Calculated properties

crystal  space group  case  theory  remark  result  lab value
GaIr3La2Si4  P-4m2  at 3 GPa  PET-MAD-S 1.6 (machine-learned potential)  -  volume 17.5 Å3/atom  -
Ag3Pt4  R3  -  PBEsol  -  volume 15.6 Å3/atom  -
Rb2Se5Si2  C2/c  (001) in-plane biaxial strain of -2.4%  r2SCAN  -  length of lattice vector a 15.79 Å; b-axis length 15.68 Å; lattice constant c 9.580 Å; density ρ 3.596 g/cm^3; average distance from each atom to its closest neighbor 2.494 Å; distance from silicon to the closest atom in its first coordination shell 2.174 Å  -
Ge7Sn  P-4m2  -  GFN1-xTB (tight binding)  -  Voigt–Reuss–Hill shear modulus 30.06 GPa; modulus of elasticity (Hill average) 78.70 GPa; C11 110.4 GPa; C12 41.61 GPa; C13 53.64 GPa; C33 99.89 GPa  -
CoPt3  P4/nmm  -  EAM (force field)  -  volume 14.0 Å3/atom  CoPt3 (Pm-3m): volume = 14.06 Å³/atom (diffraction)
Cs2LaO4Y  P2/m  -  PBEsol  -  volume 19.3 Å3/atom  -
La4HF3Cl8  Imm2  -  MACE-MPA-0+D3(BJ) (machine-learned potential)  -  volume 23.5 Å3/atom  -
C18H10Cl2O2S2  P-1  at 1.5 GPa  PET-OMAD-S+D3(BJ) (machine-learned potential)  -  volume 9.7 Å3/atom  C18H10Cl2O2S2 (P-1) at ambient pressure: volume = 11.20 Å³/atom (130 K, diffraction)
GeV8  I4/mmm  -  SevenNet-0 (machine-learned potential)  -  lowest zone-center optical phonon frequency (negative if imaginary) 79.92 cm⁻¹  -
HfS3Se5Sn3  P3m1  (0001) in-plane biaxial strain of -1%  rev-vdW-DF2  -  volume 24.5 Å3/atom  -
BaLa2N2O2Sr  R3m  R3m site ordering, fraction of unlike pairs = 30%  optB88-vdW  doubtful: it includes the strain energy of another functional's geometry  energy difference ΔE with respect to the R3m arrangement having 40% dissimilar-atom pairs 49.31 meV/atom  -
CaI6InPbTl  R3  -  PBEsol  -  CBM effective mass 0.78 mₑ  -
Au7Ge  Fm-3m  -  AM05  doubtful  average DOS within approximately ±0.2 eV of the Fermi level 0.314 states/eV per atom  -
antifluorite dimagnesium carbide  -  -1% axial strain in the [111] direction  M06-HF  -  calculated VBM–CBM gap 5.29 eV  -
Cr2MgPd9  I4/mmm  -  PET-OMat-S (machine-learned potential)  not the ground state  lowest zone-center optical phonon frequency (negative if imaginary) 54.20 cm⁻¹  -
RbGdSeS  P2/m  -  r2SCAN  -  formation energy per atom -2.06 eV/atom  -